Simulation summary

| formula | symmetry | system | theory | remark | result | lab value |
|---|---|---|---|---|---|---|
| Mn₃Si (manganese silicide) | No. 223 | at 4 GPa | HSE06 hybrid DFT | doubtful | volume per atom 15 Å³ per atom | Mn3Si (Fm-3m) at ambient pressure: volume 11.67 Å³/atom (diffraction) |
| La₂Pd₂Sn intermetallic | No. 127 | - | DFT (PBEsol) | - | volume per atom 24 Å³ per atom | - |
| C3H9ClSi | P21/m | at 0.5 GPa | r²SCAN+D3(BJ) | - | volume per atom 10 Å³ per atom | C3H9ClSi (P21/m) at ambient pressure: volume 11.72 Å³/atom (157 K, diffraction) |
| In₃Al₂Ga₂N₂As₅ | No. 8 | - | PET-OMat-S (machine-learned potential) | - | lowest optical phonon frequency at Γ (imaginary shown as negative) 54.87 cm^-1 | - |
| ordered GaP₀.₈As₀.₂ | No. 166 | - | DFT (PBEsol) | - | density of electronic states g(E) within roughly 0.2 eV on either side of the Fermi level 0.486 states/eV per atom | - |
| VRuCoAl intermetallic | No. 99 | - | mBEEF | - | density of electronic states g(E) within roughly 0.2 eV on either side of the Fermi level 0.481 states/eV per atom; mean Fermi velocity ⟨v_F⟩ 1.984 10⁵ m/s; near-E_F spin polarization 85.01 %; highest spin moment of any atom 1.068 μ_B | - |
| InBiSe₂ (indium bismuth selenide) | No. 160 | ordered R3m structure with 55% unlike-atom pairs | DFT (PBEsol) | - | energy measured from that of the R3m ordering with an unlike-pair fraction of 40% 24.23 meV per atom | - |
| KAgCl₃ (potassium silver chloride) | No. 167 | (0001) biaxial strain, ε = +1.6% | OFR2 | - | density of electronic states g(E) within roughly 0.2 eV on either side of the Fermi level 0.284 states/eV per atom | - |
| C9H7As3 | P-1 | - | DFT-LDA | - | computed smallest direct gap 0.750 eV | - |
| PdTe₅ (palladium telluride) | No. 65 | - | r2SCAN meta-GGA | - | E_form -0.1 eV/atom | - |
| Ca6W2N6O | R-3 | - | DD-r²SCANH | - | strong optical absorption onset E_onset at 10 μm⁻¹ 2.920 eV; reflectivity at 589 nm 18.77 %; real refractive index (589 nm) 2.529; extinction coefficient κ (λ = 589 nm) 0.000; real refractive index (193 nm) 2.534; extinction coefficient κ (λ = 193 nm) 1.220 | - |
| TiGa₁₂ intermetallic | No. 204 | - | DFT-LDA | - | density of electronic states g(E) within roughly 0.4 eV on either side of the Fermi level 0.478 states/eV per atom | - |
| InGeSb | No. 8 | keeping the InSnSb lattice | HSE06 hybrid DFT | - | computed E_gap 0.0 eV | - |
| La₂Ni₂O₅ (lanthanum nickel oxide) | No. 15 | at 2 GPa | DFT (PBEsol) | - | density of electronic states g(E) within roughly 0.4 eV on either side of the Fermi level 0.262 states/eV per atom; near-E_F spin polarization -34.71 %; highest spin moment of any atom 0.916 μ_B | - |
| Ti₈CoIr intermetallic | No. 11 | +0.75% shear, axes [001] and [100] | r2SCAN meta-GGA | - | density of electronic states g(E) within roughly 0.4 eV on either side of the Fermi level 1.180 states/eV per atom; E_strain 0.192 meV per atom; shearing stress 0.500 GPa | - |
| Sc3Ir2Mg3 | P-62m | - | HSE06 hybrid DFT | - | density of electronic states g(E) within roughly 0.2 eV on either side of the Fermi level 0.455 states/eV per atom; G_VRH 34.19 GPa; VRH Young's modulus 91.28 GPa; C11 133.5 GPa; C12 86.64 GPa; C13 58.58 GPa | - |